SnGe2Te3 (space group I4/mmm, #139); PET-MAD-S 1.6 (machine-learned potential); formation energy from the elements -0.08 eV per atom
Ti2Mo3Co3 (space group Amm2, #38); DFT (PBE); ρ 8.344 g/cm³; mean NN distance 2.539 angstrom; a-axis length 4.317 angstrom; lattice parameter b 5.139 angstrom; unit cell dimension c 10.05 angstrom; average Ti-site bond length (12 nearest neighbors) 2.729 angstrom
carborundum (space group P3m1, #156); SevenNet-l3i5 (machine-learned potential); VRH shear modulus G 46.03 GPa; VRH Young's modulus 126.7 GPa; C11 362.1 GPa; C12 224.3 GPa; C13 58.25 GPa; C33 237.2 GPa; vs experimental value: SiC (phase not stated): Young's modulus = 480 GPa (fibre); SiC (α, P63mc): shear modulus = 191 GPa (polycrystal, dynamic resonance)
HfGe4SiN8 (space group R3m, #160); DFT (LDA); hole effective mass (harmonic mean over directions) 0.786 mₑ
ordered In0.5Ga0.5N (space group P3m1, #156), [11-20] axis strained uniaxially by -2%; PBE0@PBE; calculated min. direct gap 1.904 eV; vs experimental value: In0.5Ga0.5N (alloy, wurtzite, P63mc): band gap = 1.75 eV (film, 295 K, optical absorption)
Ag3AsSe3 (space group R3c, #161); DFT (r2SCAN); atomic volume 23.9 A^3/atom; vs experimental value: volume = 23.06 Å³/atom (diffraction)
Pb3In2O6 (space group I4/mmm, #139); hybrid DFT (HSE06); calculated min. direct gap 2.209 eV
Y4CdAs4S (space group R3m), +2% uniaxial strain along [0001]; DFT (PBE); CBM effective mass 0.35 mₑ
VNO5 (space group P4/n); PBE+U; magnetic moment per atom 0.00 μ_B/atom
hexagonal boron nitride, starting from the P63/mmc structure; vdW-DF-C09; bulk modulus B_0 164 GPa; vs experimental value: bulk modulus = 36.5 GPa (hexagonal)
lutetium chromite (space group Pnma, #62); hybrid DFT (HSE06) (remark: not the ground state); magnetic moment per atom 0.60 μ_B/atom
Ba2Mn6O13 (space group C2/m, #12); DFT (r2SCAN); magnetic moment per atom 0.95 μ_B/atom
Sr2MgReO6 (space group Fm-3m, #225); DFT (r2SCAN); formation energy from the elements -2.72 eV per atom
rutile titanium(IV) oxide (space group P42/mnm, #136), [001] axis strained uniaxially by +2%; hybrid DFT (HSE06); calculated min. direct gap 3.356 eV; vs experimental value: unstrained TiO2 (rutile, P42/mnm): smallest direct gap = 3.2 eV
W3Ge2Si4 (space group Fmm2, #42); SevenNet-l3i5 (machine-learned potential); atomic volume 14.3 A^3/atom
Bi5PSe3Te3 (space group P3m1); hybrid DFT (HSE06) (remark: doubtful: the step to a band edge, which was taken from another method's bands, may not hold here); calculated electronic band gap 0.00 eV